In the lab, MgGeO3 (Pbca) shows an optical gap of 5.68 eV (polycrystal, 295 K, diffuse reflectance).
Task: estimate the HSE06 result for ilmenite-type MgGeO3 (space group R-3).
Answer: calculated widest gap in the density of states around EF 6.016 eV and calculated E_gap (HOMO-LUMO) 6.016 eV

Task: estimate the rMS-RPBEl result for SnFe2Ba3O9 (space group P-3m1) (remark: doubtful: it includes the strain energy of another functional's geometry).
Answer: E_form -1.85 eV/atom

Task: estimate the HSE06 result for Sc5N4 (space group R-3m) (remark: doubtful: it includes the strain energy of another functional's geometry).
Answer: E_form -1.87 eV/atom

Task: estimate the BEEF-vdW result for antimony substituting for tellurium in Cd2Mg2S3Te (space group P3m1) (1/4 substitution).
Answer: energy of substitution 1.24 eV

Task: estimate the HSE06 result for ordered ZrSe0.5S0.5 (space group Pc).
Answer: calculated band gap Eg 0.21 eV

Task: estimate the MEAM (force field) result for CoNi4Al5 (space group C2/m) (remark: doubtful: it relaxed to a cell whose proportions differ from the given one's by over 8%).
Answer: volume 12.0 Å³ per atom

Q: What does LDA give for the (010) surface of AuAg3 (space group C2/m) (8.6 Å film)?
A: The work function Φ is 4.53 eV.

Task: estimate the r²SCAN result for a neutral vacant oxygen site (next to 1 Ir and 1 W) in WIrO5 (space group Amm2) (supercell size: 28 atoms, reference: pure elements).
Answer: formation energy E_f 3.68 eV